Calculated properties

DFT-LDA gives Mn$_{2}$CoNiSi$_{2}$ [P$\bar{6}$m2] (superlattice period 1 + 1) a magnetic moment of 0.67 μB per atom.

hybrid DFT (HSE06) gives GdC [Fm$\bar{3}$m] a magnetic moment of 3.54 μB per atom.

LDA (VWN) gives Y2Fe2CuNi6Pt [P-6m2] (1 + 1 superlattice) a magnetic moment of 0.56 μB per atom.

rSCAN predicts that L10 CoPt (superlattice period 1 + 1) has a magnetic moment of 1.23 μB per atom. When CoPt (P4/mmm) is measured, the net moment is 1.2 μB/atom.